First-principles data

Formula, Space group, Case, Functional, Remark, Average volume per atom [Å³/atom], lab value
LiS, P63/mmc, +4.5% biaxial strain in the (0001) plane, DFT-HSE06, -, 17.7, -
lead cadmium beryllium sulfide (Pb2CdBeS4), P3m1, -, DFT-PBEsol, -, 25.3, -
HfSi3C4, Amm2, Amm2 ordering, GFN1-xTB (tight binding), -, 12.5, -
Sc4In3N7, I4/mmm, I4/mmm order with 19% unlike pairs, DFT-HSE06, -, 11.9, -
lanthanum palladium arsenide (La2PdAs2), P63/mmc, external pressure of 1.5 GPa, PET-OMat-S (machine-learned potential), -, 25.0, -
Cr-Mn-Pt compound CrMn2Pt, Fm-3m, -, DFT-r2SCAN, "doubtful: the run may have ended in a false, metastable or unconverged electronic or spin state", 15.3, -
Pb3SnSe2Te2, P4/mmm, -0.75% uniaxial strain along [110], DFT-PBEsol, -, 30.2, -
Mn-Pd compound MnPd, P4/mmm, -, DFT-PBEsol, not the ground state, 14.4, volume 14.84 Å³/atom (diffraction)
AuIn2, Fm-3m, -, SCAN+rVV10, -, 22.4, volume 22.91 Å³/atom (diffraction)
Pb2GeO4, I4/mmm, -, MACE-MPA-0 (machine-learned potential), -, 14.3, -
Co-Rh-Ni-Al compound Co2Rh3NiAl6, Pm, -, DFT-r2SCAN, -, 12.4, -
ZrTiSe3Te, Cm, -3% biaxial strain in the (100) plane, rev-vdW-DF2, -, 23.6, -
CSe2, Cmce, -, r2SCAN+rVV10, -, 28.2, -
C20H10N2, P-1, external pressure of 6 GPa, PET-OMat-S+D3(BJ) (machine-learned potential), -, 8.0, "C20H10N2 (P-1) at ambient pressure: volume 10.24 Å³/atom (100 K, diffraction)"
Rb2Si2Se5, C2/c, under biaxial strain of -2.4% in the (001) plane, DFT-HSE06, -, 33.6, -
Fe-Co-Pt-Cu compound FeCo4Pt6Cu, Pmm2, -, DFT-HSE06, doubtful: the cell isn't fully relaxed, 14.1, -
Sc-Ru-Ir compound Sc6Ru3Ir2, Immm, -, SOGGA, -, 17.2, -
Pd-Tl compound Pd7Tl, Fm-3m, -, DFT-r2SCAN, -, 15.7, -
Nb4ZnC2As, P-6m2, -, DFT-PBEsol, -, 14.1, -
W2Pt3, P3m1, at 12 GPa, EAM (force field), -, 15.1, -
niobium fluoride (NbF5), P4/n, external pressure of 3 GPa, HSE06+D3, -, 12.6, NbF5 (C2/m) at ambient pressure: volume 14.72 Å³/atom (diffraction)
Cr-Ir compound Cr2Ir, Fd-3m, -, TM, -, 12.0, -
Lu2Cu2SrPbS6, Amm2, -1.5% uniaxial strain along [100], DFT-PBEsol, -, 20.0, -
Lu6TeO12, R-3, -, PET-OMat-S (machine-learned potential), -, 12.9, -